Simulation summary

When LiInO2 in I41/amd (at 20 GPa) is calculated with PET-MAD-S 1.6 (machine-learned potential), the V/N is 9 Å³/atom. When Tl3SbTe3 in R3m, no. 160 is calculated with WC (remark: doubtful: the gap is so narrow that the bands may be crossed or inverted), the theoretical lowest direct band-gap energy E_dir is 0.124 eV. When SnSi2O6 in C2, no. 5 is calculated with rVV10, the ΔEf is -2.4 eV atom⁻¹. When LaSi2 in I4/mmm, no. 139 is calculated with PBEsol, the ΔEf is -0.2 eV atom⁻¹. Experimentally, LaSi2 (I41/amd) has a formation enthalpy of -44.4 kcal/mol (298 K). When Pb2BiVO6 in Pmm2 is calculated with MACE-MPA-0 (machine-learned potential), the frequency of the lowest Γ-point optical mode (negative values denote imaginary frequencies) is -164.6 cm⁻¹. When LaP5 in P21/m, no. 11 (-1.5% biaxial strain parallel to (001)) is calculated with PBEsol (remark: doubtful: this method may have relaxed the cell to another structure than the given one), the lattice parameter a is 4.562 Å, the unit-cell parameter b is 9.464 Å, the lattice constant c is 5.671 Å, the ρ is 4.212 g cm⁻³, the mean distance to the closest neighbouring atom is 2.313 Å and the d_min(La–first shell) is 2.885 Å. Experiment gives LaP5 (P21/m) a = 4.885, b = 9.673, c = 5.577 Å (diffraction, on the paper's own axes). We ran optB86b-vdW on Rb2NaScF6 in Fm-3m (remark: doubtful: it includes the strain energy of another functional's geometry) and found that its ΔEf is -3.5 eV atom⁻¹. When Nb6PtAl in P-4m2, no. 115 is calculated with PET-OMat-S (machine-learned potential), the incompressibility is 166 GPa.